DFT results

magnesite (magnesium carbonate) (space group R-3c, No. 167), N(O) defect, 1-in-18 replacement by SCAN -> total magnetic moment per cell 1 μ_B, largest local magnetic moment (spin contribution) 0.598 μ_B
HfTaCN (space group R3m) by GGA-PBEsol -> unit-cell parameter a 3.163 angstrom, unit-cell edge length c 15.54 angstrom, crystal density 14.26 g/cm³, average nearest-neighbor distance ⟨dNN⟩ 2.219 angstrom, minimum atomic pair distance r_min 2.193 angstrom
2H-tin disulfide (space group P-3m1, No. 164), two-dimensional crystal, layer count 1 by PBE+D3(BJ) -> average nearest-neighbor distance ⟨dNN⟩ 2.587 angstrom, geometric thickness (center to center of the outermost atoms) 2.972 angstrom, unit-cell parameter a 3.668 angstrom
Suzuki-type Li6MgCl8 (space group Fm-3m), neutral Cl vacancy (5-fold site), 30-atom cell, from the pure elements by PBE+D3 (remark: doubtful: it includes the strain energy of another functional's geometry) -> defect formation energy 4.72 eV
Nb2CS2, N(C) defect in a sheet, with 25% nitrogen by vdW-DF-cx -> workfunction 5.58 eV
trigonal GeSi4C (space group P3m1, No. 156), V(C)^{0} defect, 24-atom simulation cell, with respect to the elemental phases by PET-OMat-S (machine-learned potential) -> defect formation energy -0.77 eV
SrCaTi2O6 (space group I-42m), (100) surface, 8.1 Å film by MACE-MPA-0+D3(BJ) (machine-learned potential) -> surface formation energy 1.34 J/m2
Nowotny–Juza LiCdAs(110) surface, 11.2 Å slab by HSE06 -> valence band maximum below the vacuum level 4.61 eV
hexagonal GeC (germanium carbide) (space group P63/mmc, No. 194), two-dimensional crystal, layer count 1 by LDA -> valence band maximum below the vacuum level 5.12 eV
monoclinic ordered YTa0.5Nb0.5O4 (space group P2, No. 3), Ta(i)^{0} defect, 24-atom simulation cell, with respect to the elemental phases by LDA (remark: doubtful: it includes the strain energy of another functional's geometry) -> defect formation energy 2.63 eV
hexagonal Mg5In (space group P-62m, No. 189) by LAK (remark: doubtful) -> DOS within ~0.4 eV of EF 0.356 states/eV per atom
monoclinic sodium hydroxide by GGA-PBEsol -> volume 10.4 Å^3/atom [observed: volume = 10.98 Å³/atom (diffraction)]
PdNi4 (space group R-3m) by MEAM (force field) -> K0 187 GPa
orthorhombic LaNiSi2(001) surface (space group Cmcm, No. 63), 8.2 Å slab by r2SCAN+rVV10 (remark: doubtful: it includes the strain energy of another functional's geometry) -> surface formation energy 1.56 J/m2
1T-cobalt ditelluride by PBE+D2 -> DOS within ~0.2 eV of EF 0.534 states/eV per atom, average electron speed at the Fermi level 5.387 10⁵ m/s
cubic ordered AlAs0.75P0.25 (space group P-43m, No. 215) by r²SCAN -> volume 22.2 Å^3/atom
monoclinic ordered ZnS0.25Se0.25Te0.5(010) surface (space group Cm, No. 8), 4.2 Å slab by GGA-PBE -> valence band maximum below the vacuum level 5.66 eV
beta-iron monoboride(001) surface (space group Pnma, No. 62), 6.0 Å slab by SevenNet-0 (machine-learned potential) -> surface formation energy 2.58 J/m2
tetragonal ordered W0.5Mo0.5O3 (space group P4mm, No. 99), V(O)^{0} defect (next to 1 W), 32-atom simulation cell, with respect to the elemental phases by GGA-PBE -> defect formation energy 3.18 eV
trigonal ordered Cd0.25Zn0.75O (space group P3m1, No. 156), Ga(Zn) defect (site 2 of 3), 1-in-12 replacement by PW91 (remark: doubtful: it includes the strain energy of another functional's geometry) -> energy of substitution -0.64 eV
tetragonal NiRuAl2 (space group P4/mmm, No. 123) by GGA-PBE -> DOS within ~0.4 eV of EF 0.284 states/eV per atom, frequency of the highest optical mode at Γ in the computed cell 394.3 cm^-1
orthorhombic TaSi2 (tantalum disilicide) (space group Fddd, No. 70) by GGA-PBE -> DOS within ~0.4 eV of EF 0.299 states/eV per atom
monoclinic K2TlLi3I3Br3 (space group Cm, No. 8) by GGA-PBE -> harmonic mean of the directional hole effective masses 0.925 m0
alpha-quartz SiO2 (space group P3121), (10-10) surface, 10.0 Å film by HSE06+D3(BJ) -> CBM depth below vacuum 3.54 eV [observed: SiO2 (phase not stated): electron affinity = 0.9 eV]
HfZrAuGa3 (space group R3m), Sn substituting for Ga, 1 in 12 by GGA-PBE -> unit-cell parameter a 5.360 angstrom, unit-cell edge length c 13.06 angstrom, average of the 6 shortest interatomic distances from the doping site 2.783 angstrom, relative change in mean atomic volume 1.872 %
orthorhombic Rb4MoSe2S2 (space group Cmm2, No. 35) by GGA-PBE -> volume 36.5 Å^3/atom
orthorhombic CoNiGe2(010) surface (space group Pmc21, No. 26), 5.9 Å slab by LDA (remark: doubtful: it includes the strain energy of another functional's geometry) -> surface formation energy 2.27 J/m2
cubic MgIr2Si(110) surface (space group Fm-3m, No. 225), 4.2 Å slab by GGA-PBEsol -> DOS within ~0.2 eV of EF 0.813 states/eV per atom
hexagonal ScVSe2Te2 (space group P-6m2, No. 187), Sb(Se) defect, 1-in-8 replacement by PBE+D3(BJ) -> unit-cell parameter a 3.492 angstrom, unit-cell edge length c 13.41 angstrom, average of the 3 shortest interatomic distances from the doping site 2.733 angstrom, relative change in mean atomic volume 2.030 %
SrCd (space group Pm-3m), neutral Sr vacancy, 32-atom cell, Sr-rich by PBE+D3(BJ) (remark: doubtful: it includes the strain energy of another functional's geometry) -> defect formation energy 2.03 eV
trigonal ordered In0.5Ga0.5As0.5Sb0.5 (space group P3m1, No. 156), Se(Sb) defect, 1-in-9 replacement by PBE+D3(BJ) (remark: doubtful: it includes the strain energy of another functional's geometry) -> energy of substitution -0.34 eV
Cu (copper), (111) surface plane, 16.5 Å slab by GGA-PBEsol -> surface formation energy 1.58 J/m2 [observed: Cu (Fm-3m): mean surface energy = 1.67 J/m²]